First-principles data

According to v2-sregTM, PdPtRu6 (space group Fm-3m) (constrained to the Fe6PtPd lattice) has a theoretical band-gap energy of 0.00 eV. According to GW (G0W0 from HSE06), SnHgF6 (space group R-3) (constrained to the HgVF6 lattice) has a theoretical band-gap energy of 6.37 eV. According to DFT-PBEsol, PtAg2I3Br (space group Amm2) has a theoretical band-gap energy of 0.00 eV. According to DFT (LDA), NaSbTe2 (space group C2/c) has a theoretical band-gap energy of 0.33 eV. Experiment gives NaSbTe2 (alloy, Fm-3m) a band gap of 0.47 eV. At the DFT-HSE06 level, HgPb2Te2Cl2 (space group C2/m) (remark: doubtful: it relaxed to a cell whose proportions differ from the given one's by over 8%) shows a theoretical band-gap energy of 2.03 eV. At the BEEF-vdW level, Y4Hf3Zr3O18 (space group Cm) shows a theoretical band-gap energy of 3.00 eV. At the HSE06+D3(BJ) level, Ta2Se5 (space group Pmmn) shows a theoretical band-gap energy of 1.12 eV. According to DFT (LDA), SnInMgSb (space group P4mm) (-1.5% uniaxial strain parallel to [001]) has a theoretical band-gap energy of 0.00 eV. At the DFT-HSE06 level, In3Al4P4As3 (space group R3m) (at 1.5 GPa) shows a theoretical band-gap energy of 1.33 eV. At the HSEsol level, MnZr2S4 (space group Fd-3m) (FM spin arrangement) shows a theoretical band-gap energy of 0.00 eV. According to DFT-HSE06, In2Ni3Pd2 (space group C2/m) (strained +1.5% in shear between [100] and [010]) has a theoretical band-gap energy of 0.00 eV. According to DFT-r2SCAN, Hg2Cd5S7 (space group R3m) (constrained to the Cd5Hg2Se7 lattice) has a theoretical band-gap energy of 0.53 eV. At the DFT-HSE06 level, YbCsBr3 (space group Pm-3m) (remark: doubtful: two programs disagree under PBEsol; 4f levels left out) shows a theoretical band-gap energy of 5.60 eV. At the DFT-r2SCAN level, Ti4Ag3Au5 (space group I4mm) shows a theoretical band-gap energy of 0.00 eV. According to DFT (LDA), gamma-ZrH (space group P42/mmc) (+1.6% biaxial strain in the (001) plane) has a theoretical band-gap energy of 0.00 eV. At the WC level, Al2Au2Zn2Sr (space group R-3m) shows a theoretical band-gap energy of 0.00 eV. According to DFT (LDA), SnGeSeTe (space group Pm) ((001) in-plane biaxial strain of +3%) has a theoretical band-gap energy of 0.63 eV. At the DFT-PBEsol level, Ag3FeF7 (space group Cmmm) (strained +3.6% in shear between [100] and [001]) shows a theoretical band-gap energy of 0.00 eV. At the DFT-r2SCAN level, HfCu2Te3 (space group C2/m) (-1.2% uniaxial strain parallel to [100]) shows a theoretical band-gap energy of 0.26 eV. At the DFT-r2SCAN level, Sn2Au3Co3 (space group Pm) (+1% uniaxial strain parallel to [010]) shows a theoretical band-gap energy of 0.00 eV. At the DFT (LDA) level, Ni6PdPt2Fe3 (space group Pmm2) (P = 10 GPa) shows a theoretical band-gap energy of 0.00 eV. At the evGW0@r²SCAN level, lithium tetrachlorogallate (space group I-4) shows a theoretical band-gap energy of 8.46 eV. At the DFT-HSE06 level, InHCl2 (space group P21/m) shows a theoretical band-gap energy of 3.20 eV. At the DFT-PBEsol level, SnIn2Se (space group Fdd2) shows a theoretical band-gap energy of 0.00 eV.